According to hybrid DFT (HSE06), Ge2SbInS5 in P3m1, No. 156 has a calculated band gap of 0.17 eV.

According to PBEsol+D3, In2GaAlAs2P2 in Pmm2, No. 25 (under +3% shear between [100] and [010]) has a calculated band gap of 0.79 eV.

Measurements on unstrained NaSnP (P63mc) find an optical gap of 0.95 eV (from a Tauc plot for an indirect gap, at an unstated temperature, by diffuse reflectance). According to GW (G0W0@PBE), NaSnP in P63mc, No. 186 ((10-10) in-plane biaxial strain of +3%) has a calculated band gap of 0.87 eV.

Measurements on Mg0.25Zn0.75O (alloy, wurtzite, P63mc) find a band gap of 3.8 eV (film, 300 K, optical absorption). According to DFT (PBEsol), MgZn3O4 in P3m1 (+2% uniaxial strain along [0001], other dimensions held) has a calculated band gap of 1.05 eV.

At the hybrid DFT (HSE06) level, cristobalite-type BPO4 in I-4, No. 82 shows a calculated band gap of 9.23 eV.

At the rev-vdW-DF2 level, a sheet of Ga2TeSe shows a calculated band gap of 1.16 eV.

According to PW91, HfGeO4 in Cmmm, No. 65 ((010) in-plane biaxial strain of -1.6%) has a calculated band gap of 1.83 eV.

According to HSE06@PBE, cubic perovskite TlGeI3 has a calculated band gap of 0.58 eV.

According to GFN1-xTB (tight binding), W3MoS2Se6 in Pm, No. 6 (uniaxial ε_[010] = +3%, ε⊥ = 0) has a calculated band gap of 1.19 eV.

According to AM05, SrBiCuS3 in Cmcm, No. 63 has a calculated band gap of 1.56 eV.

Experiment gives SiO2 (P42/mnm) at ambient pressure an optical gap of 8.75 eV (single crystal, 290 K, optical absorption threshold). At the hybrid DFT (HSE06) level, stishovite (SiO2) in P42/mnm, No. 136 (under 6 GPa) shows a calculated band gap of 7.54 eV.

At the r²SCAN+rVV10 level, TaNb2ReS8 in P2/m, No. 10 shows a calculated band gap of 0.00 eV.

At the HSE06@PBE level, Al2InGaO6 in R3, No. 146 (-1.6% strain applied along the [11-20] axis) shows a calculated band gap of 4.82 eV.

Experimentally, CdTe (F-43m) has a band gap of 1.45 eV (298 K). At the GW (G0W0@PBEsol) level, sphalerite-type CdTe shows a calculated band gap of 1.38 eV.

When unstrained AlN (hexagonal, P63mc) is measured, the band gap is 6.0 eV. At the PBE0@PBE level, w-AlN (at the lattice parameters of GaN) shows a calculated band gap of 5.46 eV.

According to HSE06@PBE, CdZnGe2O6 in R3, No. 146 has a calculated band gap of 3.65 eV.